Calculated properties

DFT-HSE06 predicts that Sc4Sb2GeP (P-3m1) has a density of states within about 0.2 eV of the Fermi level of 0.283 states/eV per atom.
DFT-r2SCAN predicts that Cu<sub>3</sub>Ti<sub>2</sub> (I4/mmm) (+2.25% shear strain between [001] and [100]) has a magnetic moment of 0.3 μB/atom.
DFT-HSE06 gives InSnBi (Pnma) (remark: doubtful: it includes the strain energy of another functional's geometry) a formation energy of 0.1 eV/atom.
DFT-PBEsol predicts that Co<sub>4</sub>RuNb (F-43m) (+0.75% biaxial strain in the (111) plane) has an energy relative to the unstrained cell of 1.535 meV/atom and a mean in-plane stress, positive in tension of 3.100 GPa.
rigid-ion Morse (force field) gives tetragonal calcium titanium trioxide (I4/mcm) (-1.5% uniaxial strain along [110]) a volume of 11 Å³/atom. Experimentally, unstrained CaTiO3 (I4/mcm) has a volume of 11.76 Å³/atom (298 K, diffraction).
DFT-PBEsol predicts that Au5Cu4Bi (P3m1) has a density of states within about 0.2 eV of the Fermi level of 0.343 states/eV per atom.
HSE06+D3 predicts that carbonyl sulphide (COS) (R3m) (at 6 GPa) has a calculated smallest direct gap of 5.498 eV.
SevenNet-l3i5 (machine-learned potential) predicts that MnMoNbV (P4<sub>2</sub>/mmc) has a shear modulus (Hill average) of 39.02 GPa, a Young's modulus (Hill average) of 109.8 GPa, an elastic constant C11 of 241.3 GPa, an elastic constant C12 of 164.8 GPa, an elastic constant C13 of 172.1 GPa and an elastic constant C33 of 260.2 GPa.